First-principles data

LDA (VWN) gives sodalite-type MgO a calculated minimum direct band gap of 2.753 eV. Experiment gives MgO (magnesia, Fm-3m) a band gap of 7.8 eV. HSE06 predicts that α-PbO2-type SnO2 (Pbcn) has a calculated minimum direct band gap of 3.019 eV. Experimentally, SnO2 (Pbcn) has a band gap of 3.74 eV (film, optical transmission). HSE06 predicts that MoCrO6 (Amm2, #38) has a calculated minimum direct band gap of 3.381 eV. GLLB-SC gives rhombohedral Al4C3 ((0001) biaxial strain, ε = +0.8%) a calculated minimum direct band gap of 3.326 eV. vdW-DF-C09 gives MgZnSn2O6 (R3, #146) a calculated minimum direct band gap of 2.082 eV. r2SCAN+rVV10 gives SrTiO3 (P4mm) a calculated minimum direct band gap of 2.613 eV. In the lab, SrTiO3 (cubic perovskite) shows a smallest direct gap of 3.75 eV (298 K, Gamma-Gamma). r²SCAN predicts that InAlN2 (Pna21, #33) (+1% [010] uniaxial strain) has a calculated minimum direct band gap of 2.030 eV. In experiments on Al0.5In0.5N (alloy, wurtzite, P63mc), the optical gap is 2.56 eV (film, sputtered on sapphire, degenerate n-type 10^20-10^21 cm-3, Burstein-Moss shifted). GLLB-SC predicts that GaAlN2 (Pmn21, #31) has a calculated minimum direct band gap of 4.652 eV. PBEsol predicts that Pb2SnTiO6 (P4mm) has a calculated minimum direct band gap of 2.283 eV. PBE+D3(BJ) predicts that WMoS4 (P-6m2, #187) ((0001) biaxial strain, ε = -1%) has a calculated minimum direct band gap of 1.650 eV. As measured, unstrained Mo0.5W0.5S2 (alloy, 2H, P63/mmc) has a smallest direct gap of 1.94 eV (80 K, reflectance spectroscopy). LDA gives anatase-type ZrO2 a calculated minimum direct band gap of 4.064 eV. Measurements on ZrO2 (monoclinic, P21/c) find a smallest direct gap of 5.3 eV (electron energy loss spectroscopy). PBE gives NaInSe2 (R-3m, #166) (keeping the NaVSe2 lattice) a calculated minimum direct band gap of 1.288 eV. HSE06 gives MgZn7S6Se2 (P3m1) (-1.5% biaxial strain in the (0001) plane) a calculated minimum direct band gap of 2.743 eV. HSE06@PBE gives Ge5SiN8 (F-43m, #216) (+0.5% [001] uniaxial strain) a calculated minimum direct band gap of 2.990 eV. PW91 predicts that BaTiO3 (Amm2) (+1.5% uniaxial strain along [010]) has a calculated minimum direct band gap of 2.725 eV. In experiments on unstrained BaTiO3 (tetragonal, P4mm), the smallest direct gap is 3.05 eV (single crystal, 298 K, from k^2 extrapolation, optical absorption edge). mBJ predicts that cubic GaSb (under 4 GPa pressure) has a calculated minimum direct band gap of 1.075 eV. Experiment gives GaSb (F-43m) at ambient pressure a band gap of 0.67 eV (direct). HSE06 gives defect chalcopyrite ZnIn2Se4 ((001) biaxial strain, ε = +0.75%) a calculated minimum direct band gap of 1.958 eV. In the lab, unstrained ZnIn2Se4 (thiogallate, I-4) shows a smallest direct gap of 1.82 eV (300 K, optical). r2SCAN+rVV10 predicts that a sheet of BiAsN2F2 has a calculated minimum direct band gap of 2.812 eV. PBEsol predicts that Ba2PbHf3O9 (P4/mmm) has a calculated minimum direct band gap of 3.358 eV. HSE06@PBE predicts that BaSnF6 (R-3, #148) (+1.5% (0001) biaxial strain, out-of-plane dimension fixed) has a calculated minimum direct band gap of 7.643 eV. GW (G₀W₀@PBE) gives SiGe (Imm2, #44) a calculated minimum direct band gap of 0.964 eV. HSE06 gives LiH2OCl (Cmcm, #63) (+1.5% (100) biaxial strain, out-of-plane dimension fixed) a calculated minimum direct band gap of 6.697 eV. LDA gives γ-Si3N4 a calculated minimum direct band gap of 3.244 eV. Experimentally, it has a band gap of 4.8 eV (c (cubic)). HSEsol gives LaLuO3 (P3m1) a calculated minimum direct band gap of 5.807 eV. Experiment gives LaLuO3 (Pnma) an optical gap of 5.6 eV (at an unstated temperature, on a single crystal). GW (G₀W₀@PBE) predicts that GeSiO4 (Cmmm, #65) (+2.4% axial strain along [001] at fixed cross-section) has a calculated minimum direct band gap of 5.001 eV. HSE06@PBE predicts that NaZnP (P4/nmm) (-1.5% uniaxial strain along [001]) has a calculated minimum direct band gap of 1.640 eV. HSE06@PBE gives HgZn2SeTe2 (Imm2, #44) a calculated minimum direct band gap of 1.069 eV. HSE06@PBE gives Cs2AgAlF6 (Fm-3m, #225) a calculated minimum direct band gap of 5.626 eV. HSE06 predicts that diamond-cubic Ge has a calculated minimum direct band gap of 0.300 eV. GW (G₀W₀@PBE) gives rock-salt LiF a calculated minimum direct band gap of 13.74 eV. As measured, it has a band gap of 13.6 eV (direct, at zone centre). PBE gives SnSi3CGe3 (Cm, #8) ((001) biaxial strain, ε = +3%) (remark: doubtful: the gap is so narrow that the bands may be crossed or inverted) a calculated minimum direct band gap of 0.182 eV. PBE0 gives Sc3InAl2N6 (C2) (-3% uniaxial strain along [001]) a calculated minimum direct band gap of 3.630 eV.